According to r2SCAN meta-GGA, NiCrF6 (space group R-3) (remark: not the ground state) has a magnetic moment per atom of 0.50 μ_B/atom.
According to DFT (PBEsol), NiCo2GeSi2 (space group P4mm) (in the RuCo2GeSi2 lattice) has a magnetic moment per atom of 0.04 μ_B/atom.
At the r2SCAN-L level, MnFeAl2 (space group P4/mmm) (biaxial ε_∥ = +1%, (100) plane) shows a magnetic moment per atom of 0.63 μ_B/atom. As measured, unstrained MnFeAl2 (alloy, Pm-3m) has a saturation moment per atom of 0.4725 μB (5 K, vibrating sample magnetometry).
At the v2-sregTM level, Fe3GaAl2 (space group P4/mmm) ((001)-plane biaxial strain: -3.6%, cell clamped out of plane) shows a magnetic moment per atom of 0.31 μ_B/atom.
At the r2SCAN meta-GGA level, FeCoB2 (space group Imm2) (in the FeRuB2 lattice) shows a magnetic moment per atom of 0.53 μ_B/atom.
According to DFT (PBEsol), Re3FeB4 (space group Pm) has a magnetic moment per atom of 0.15 μ_B/atom.
According to DFT (PBEsol), MoAg8 (space group I4/mmm) has a magnetic moment per atom of 0.33 μ_B/atom.
At the r2SCAN meta-GGA level, MnO (space group F-43m) shows a magnetic moment per atom of 2.50 μ_B/atom.
According to DFT (PBEsol), CaFe2Al3 (space group P4/mmm) ([110]–[001] shear strain: +2.25%) (remark: doubtful: it relaxed to a cell whose proportions differ from the given one's by over 8%) has a magnetic moment per atom of 0.18 μ_B/atom.
At the DFT (PBEsol) level, LaCoSi (space group P4/nmm) shows a magnetic moment per atom of 0.08 μ_B/atom.
According to DFT-LDA, HfMoSe4 (space group C2/m) has a magnetic moment per atom of 0.00 μ_B/atom.
According to HISS, VSTe (space group P3m1) has a magnetic moment per atom of 0.48 μ_B/atom.
At the DFT (PBEsol) level, Cs2RuBr2Cl4 (space group I4/mmm) shows a magnetic moment per atom of 0.22 μ_B/atom.
According to DFT-LDA, Co2Al2SiGe (space group Imma) has a magnetic moment per atom of 0.00 μ_B/atom.
According to DFT-LDA, Co8N (space group Fm-3m) ([001]–[110] shear strain: +4.5%) has a magnetic moment per atom of 1.19 μ_B/atom.
According to r2SCAN+rVV10, FeNiAs (space group P-62m) (remark: not the ground state) has a magnetic moment per atom of 0.94 μ_B/atom.